| Compound | Symmetry | Case | Method | Remark | Result | experimental value |
|---|---|---|---|---|---|---|
| Ta3NbAs4O4 | P1 | - | GGA-PBEsol | without LO-TO splitting | maximum zone-center phonon frequency (no LO-TO splitting) 646 cm-1 | - |
| MgCd2S2Te | P3m1 | pressure: 6 GPa | HSE | without LO-TO splitting | maximum zone-center phonon frequency (no LO-TO splitting) 342 cm-1 | - |
| Zr2CB | P4mm | - | r²SCAN | - | D(E) averaged from about 0.4 eV below to about 0.4 eV above E_F 0.361 states/eV per atom | - |
| In2SiGeS6 | Cm | - | LDA | - | formation energy per atom -0.6 eV/atom | - |
| Pd2AuZn3 | P4/mmm | - | HISS | - | D(E) averaged from about 0.2 eV below to about 0.2 eV above E_F 0.202 states/eV per atom | - |
| HfPdZn4 | P4/mmm | - | PET-MAD-S 1.6 (machine-learned potential) | without LO-TO splitting | maximum zone-center phonon frequency (no LO-TO splitting) 188 cm-1 | - |
| ordered TiS0.5Se1.5 | Pm | - | r2SCAN+D3(BJ) | without LO-TO splitting | maximum zone-center phonon frequency (no LO-TO splitting) 353 cm-1 | - |
| Co2FeSi | Fm-3m | -3.6% [001] uniaxial strain | r2SCAN+SOC | - | D(E) averaged from about 0.2 eV below to about 0.2 eV above E_F 0.253 states/eV per atom; maximum site-projected spin moment 3.076 μ_B; maximum absolute site-resolved orbital moment m_orb 0.039 μ_B | unstrained Co2FeSi (L2_1 full Heusler, Fm-3m): ordered moment = 2.6 μB (for Fe, 300 K, XMCD at L2) |
| Bi3SbSe2Te4 | R3m | +0.75% [1-100] uniaxial strain | r2SCAN+D3(BJ) | - | average transverse strain -0.266 % | - |
| Ta2NiPdAl2 | C2/m | - | r²SCAN | - | calculated E_g 0.0 eV | - |
| Li4SO3H4 | Pm | - | MACE-MPA-0 (machine-learned potential) | - | Voigt–Reuss–Hill shear modulus 19.34 GPa; VRH Young's modulus 49.54 GPa; highest zone-center phonon frequency of the computed cell 3599 cm-1; Voigt-Reuss-Hill Poisson ratio ν_VRH 0.281; speed of sound (longitudinal, polycrystalline) 6.372 km s⁻¹; transverse elastic wave velocity in the polycrystal 3.519 km s⁻¹ | - |
| Li2LaYSe4 | P2/m | - | r²SCAN | - | unit-cell parameter a 6.944 Å; lattice parameter b 4.180 Å; unit-cell edge length c 7.253 Å; crystal density 4.691 g/cc; ⟨d_NN⟩ 2.875 Å; β angle of the conventional unit cell 110.4 deg | - |
| La2Cu2GeAl | P-6m2 | - | PET-OMat-S (machine-learned potential) | - | formation energy per atom -0.5 eV/atom | - |
| V2B | I4/mcm | - | r²SCAN | - | V/N 10 Å^3/atom | - |
| spinel Ni2GeO4 | - | -2% (001) biaxial strain | HSE | - | V/N 10 Å^3/atom | - |
| CuTlGeS4 | I-4 | - | PET-OMat-S (machine-learned potential) | without LO-TO splitting | maximum zone-center phonon frequency (no LO-TO splitting) 362 cm-1 | - |
| PtCd3 | Pmmm | constrained to the PtAu3 lattice | r²SCAN | - | electron-phonon coupling constant λ 0.234; mean free path l_e of conduction electrons at 300 K 24.37 nm | - |
| ordered Mg0.75Cd0.25O | Pmmm | - | PET-OMAD-S (machine-learned potential) | without LO-TO splitting | maximum zone-center phonon frequency (no LO-TO splitting) 561 cm-1 | - |
| Rb2AgAsF6 | Fm-3m | - | r²SCAN | without LO-TO splitting | maximum zone-center phonon frequency (no LO-TO splitting) 473 cm-1 | - |
| full-Heusler Co2MnGa | - | +1% (111) biaxial strain | r²SCAN | - | unit-cell parameter a 5.707 Å; crystal density 8.667 g/cc; ⟨d_NN⟩ 2.448 Å; shortest bond length from Ga to its first coordination sphere 2.448 Å; longest Ga bond length in the first coordination shell 2.479 Å; (111) out-of-plane strain -0.390 % | unstrained Co2MnGa (Fm-3m): a = 5.764 Å (X-ray diffraction) |
| Mg2Zn2S3Se | Pm | -0.8% [010] uniaxial strain | PET-MAD-S 1.6 (machine-learned potential) | - | V/N 22 Å^3/atom | - |
| SrH2PbO2BrCl | Cm | - | HSE | - | calculated E_g^dir 4.429 eV | - |
| D1a WNi4 | - | -1.2% [110] uniaxial strain | PET-OMAD-S (machine-learned potential) | - | E_strain 1.181 meV per atom; uniaxial stress σ (positive in tension) -2.781 GPa | - |
| Y2ScRh3Ni3In3 | Imm2 | - | PET-OMAD-S (machine-learned potential) | - | lowest zone-centre optic mode frequency (negative when imaginary) 60.21 cm-1 | - |
| TiPd7 | Fm-3m | +1.5% (001) biaxial strain | GGA-PBEsol | - | D(E) averaged from about 0.2 eV below to about 0.2 eV above E_F 1.094 states/eV per atom; E_strain 3.345 meV per atom; avg. in-plane stress (+ = tension) 2.518 GPa | - |
| NbWB2 | Pmc2_1 | - | PET-OMat-S (machine-learned potential) | - | Voigt–Reuss–Hill shear modulus 174.5 GPa; VRH Young's modulus 436.5 GPa; Voigt-Reuss-Hill Poisson ratio ν_VRH 0.251; speed of sound (longitudinal, polycrystalline) 6.822 km s⁻¹; transverse elastic wave velocity in the polycrystal 3.936 km s⁻¹; Debye temperature from elastic constants 585.1 K | - |
| B2 TiCo | - | - | GGA-PBEsol | - | calculated E_g 0.0 eV | band gap = 0 eV (a metal, no gap) |
| Ca3Ga2Sb4 | C2/c | - | HSE | - | calculated E_g^dir 0.403 eV; hole eff. mass (directional harmonic avg.) 0.199 m_e | - |
| D019 Ti3Ga | P63/mmc | - | HSE | - | lowest zone-centre optic mode frequency (negative when imaginary) 151.3 cm-1 | - |
| 1T-HfTe2 | P-3m1 | pressure: 1 GPa | rev-vdW-DF2 | - | V/N 30 Å^3/atom | - |
| TiNi2Al3 | P4/mmm | - | HISS | - | calculated E_g 0.0 eV | - |
| La3Bi6SbAs2 | C2/m | ε_biax = +1% in the (010) plane, all other strains zero | optB88-vdW | - | D(E) averaged from about 0.4 eV below to about 0.4 eV above E_F 0.602 states/eV per atom | - |